DFT results

Q: What does vdW-DF-cx give for orthorhombic YAu3 intermetallic (space group No. 59)?
A: The unit cell dimension a is 4.974 angstrom, the unit cell dimension b is 6.089 angstrom and the unit-cell parameter c is 5.092 angstrom.

In the lab, FePt (P4/mmm) shows a = 2.719, c = 3.722 Å (CuAu type (L1_0), primitive tetragonal cell, c/a = 1.369).
Q: What does optB88-vdW give for L10 FePt (space group P4/mmm)?
A: The unit cell dimension a is 2.730 angstrom and the unit-cell parameter c is 3.758 angstrom.

Task: estimate the revTPSS result for Ba3Sr2Ti5O15 (space group C2/m).
Answer: ΔEf -3.20 eV/atom

Q: What does HSEsol give for β-SeCl4?
A: The unit cell dimension a is 17.517 angstrom, the unit cell dimension b is 9.801 angstrom, the unit-cell parameter c is 15.968 angstrom and the unit cell parameter beta is 115.99 °.

Experimentally, KIO3 (P1) has an optical gap of 4.02 eV (single crystal, 298 K, optical absorption edge).
Task: estimate the PBEsol result for rhombohedral KIO3 (space group R3m).
Answer: calculated VBM–CBM gap 2.16 eV

Experiment gives Cs4Ge(P2Se6)2 (Pca21) a = 14.327, b = 7.62, c = 24.63 Å (293 K, diffraction, on the paper's own axes).
Task: estimate the vdW-DF3-opt2 result for orthorhombic Cs4Ge(P2Se6)2 (space group No. 29).
Answer: unit cell dimension a 14.212 angstrom, unit cell dimension b 7.478 angstrom and unit-cell parameter c 24.523 angstrom

Measurements on BaClF (P4/nmm) find a C33 of 65.6 GPa (sound velocities), a C44 of 20.4 GPa (sound velocities) and a C66 of 23.8 GPa (sound velocities).
Task: estimate the HSE06 result for matlockite-type BaClF.
Answer: single-crystal elastic constant C33 61.2 GPa, single-crystal elastic constant C44 19.6 GPa and single-crystal elastic constant C66 21.8 GPa

Task: estimate the revPBE+D3 result for spinel ZnCr2O4.
Answer: electronic part of the relative permittivity (εel) 5.95

Q: What does B3LYP give for buetschliite (K2Ca(CO3)2)?
A: The ΔEf is -2.16 eV/atom.

Measurements on Na2S (Fm-3m) find a = 6.523 Å (C1).
Q: What does r2SCAN give for antifluorite Na2S (space group No. 225)?
A: The unit cell dimension a is 6.497 angstrom.

When Ni4B3 (Pnma) is measured, the formation enthalpy is -179.1 kJ/mol (orthorhombic, 298 K).
Task: estimate the PBE0 result for orthorhombic Ni4B3 (nickel boride) (space group No. 62).
Answer: ΔEf -0.25 eV/atom

Measurements on CeAl2 (Fd-3m) find a = 8.064 Å (C15 Cu2Mg type).
Q: What does PBEsol give for CeAl2 (space group Fd-3m)?
A: The unit cell dimension a is 7.868 angstrom.